Computed values

r2SCAN+rVV10 gives Tl2Te (space group R-3m) a volume per atom of 36.6 Å³/atom. When Tl2Te (C2/c) is measured, the volume is 32.68 Å³/atom (293 K, diffraction).
DFT-HSE06 predicts that Lu2TeO6 (space group P-31c) has a volume per atom of 13.1 Å³/atom.
DFT-HSE06 predicts that monoclinic Sr9P5N12 (space group C2/m) has a volume per atom of 15.7 Å³/atom.
DFT-r2SCAN predicts that trigonal manganese cobalt germanide MnCo2Ge2 (space group P-3m1) has a volume per atom of 13.4 Å³/atom.
DFT-r2SCAN gives cubic Gd-Sc-Au compound GdScAu2 (space group Fm-3m) a volume per atom of 21.6 Å³/atom.
DFT-r2SCAN gives CuAc2O4 (space group I4/mmm) a volume per atom of 15.8 Å³/atom.
DFT-HSE06 gives PbMnF6 (space group R-3) a volume per atom of 17.1 Å³/atom.
r2SCAN+rVV10 predicts that orthorhombic Bi2Se3 (bismuth(III) selenide) (space group Fddd) has a volume per atom of 30.7 Å³/atom. Experiment gives Bi2Se3 (R-3m) a volume of 28.38 Å³/atom (diffraction).